First-principles data

hexagonal VMoC2 (P63/mmc, hexagonal) by DFT (PBE) → volume 9.7 Å³/atom
rhombohedral SrCdHf2O6 (R3, rhombohedral) by DFT (r2SCAN) → volume 13.2 Å³/atom
hexagonal LuPt6AgB2 (P6/mmm, hexagonal) by DFT (r2SCAN) → formation energy -0.64 eV/atom
Lu2Bi2Hf3S12 (P1) by r2SCAN+rVV10 → formation energy -1.54 eV/atom
Ir5Cu4Zn (P4/n) by DFT (PBE) → net magnetic moment 0.00 μB/atom
rhombohedral Lu3AlO6 (R-3, rhombohedral) by DFT (PBEsol) → formation energy -3.47 eV/atom
Rb2Pt3S4 (Fmmm) by r2SCAN+rVV10 → net magnetic moment 0.00 μB/atom
orthorhombic Re2MnB3 (Cmcm, orthorhombic) by DFT (PBE) → largest atomic moment 1.95 μB, magnetisation 0.00 T, size of the spin polarisation at Fermi level 0.0 %, lead of parallel spins over the best other order -46 meV per magnetic atom
Ba2SiO4 (I-42m) by hybrid DFT (HSE06) → volume 21.9 Å³/atom; vs observed: Ba2SiO4 (Pnma): volume 15.84 Å³/atom (diffraction)
Mo13Fe3Pt16 (Cmmm) by DFT (r2SCAN) → formation energy -0.26 eV/atom
tetragonal KCoI4 (P4/nbm, tetragonal) by r2SCAN+rVV10 → theoretical least direct gap 0.23 eV
tetragonal LiFeF4 (I41md, tetragonal) by r2SCAN+rVV10 → density 3.64 g/cm³, energy above competing phases -3 meV/atom, cohesive energy 4.51 eV/atom
orthorhombic BaYFe2O5 (Pmma, orthorhombic) by r2SCAN+U → formation energy -2.61 eV/atom
tetragonal Na10Mn13P12 (P4mm, tetragonal) by DFT (r2SCAN) → volume 18.6 Å³/atom
orthorhombic NaPrTc2O6 (Pmn21, orthorhombic) by DFT (r2SCAN) → volume 11.8 Å³/atom
PbThOS2 (P4/nmm) by hybrid DFT (HSE06) → theoretical least direct gap 1.71 eV
monoclinic lithium metaborate (LiBO2) (P21/c, monoclinic), non-spin-polarized by r2SCAN+rVV10 → formation energy -2.56 eV/atom; vs observed: LiBO2 (P21/c): formation enthalpy -1019.2 kJ/mol (298.15 K)
MgSO3 (R-3) by vdW-DF3-opt2 → theoretical least direct gap 4.81 eV
monoclinic Pd5Cl14 (C2, monoclinic) by r2SCAN+rVV10 → net magnetic moment 0.00 μB/atom
Ca7YIr2 (Fd-3m) by DFT (PBE) → volume 34.2 Å³/atom
monoclinic barium magnesium carbonate (BaMg(CO3)2) (P21/m, monoclinic) by DFT (r2SCAN) → density 3.92 g/cm³, cohesive energy 5.90 eV/atom; vs observed: BaMg(CO3)2 (norsethite, R32): density 3.838 g/cm³ (powder, X-ray density)
triclinic Cs12Ag2S5 (P-1, triclinic) by DFT (PBE) → formation energy -0.76 eV/atom
trigonal K3As5O9 (P31m, trigonal) by DFT (r2SCAN) → electronic permittivity by r2SCAN 2.87
orthorhombic Ba3Ca3GaBi2F (Amm2, orthorhombic) by r2SCAN+rVV10 → net magnetic moment 0.00 μB/atom
Tl3LuI6 (C2) by hybrid DFT (HSE06) → theoretical least direct gap 3.72 eV
α-tellurium dioxide (P41212, tetragonal) by r2SCAN+U+rVV10 → volume 14.6 Å³/atom; vs observed: volume 14.66 Å³/atom (diffraction)
triclinic SbB3S6 (P-1, triclinic) by DFT (r2SCAN) → formation energy -0.45 eV/atom
hexagonal NaSnBi (P63mc, hexagonal) by hybrid DFT (HSE06) → formation energy -0.20 eV/atom
triclinic chlorine difluoride (ClF2) (P1, triclinic) by r2SCAN+rVV10 → volume 17.8 Å³/atom
orthorhombic RbLi2As (Pmmn, orthorhombic) by hybrid DFT (HSE06) → theoretical band gap 1.30 eV
orthorhombic NaLiTe (Pnma, orthorhombic) by hybrid DFT (HSE06) → theoretical least direct gap 3.17 eV, theoretical band gap with spin-orbit coupling 2.92 eV
orthorhombic YTh2Fe (Cmcm, orthorhombic) by DFT-LDA → density 10.41 g/cm³, states at Fermi level 1.05 per eV per atom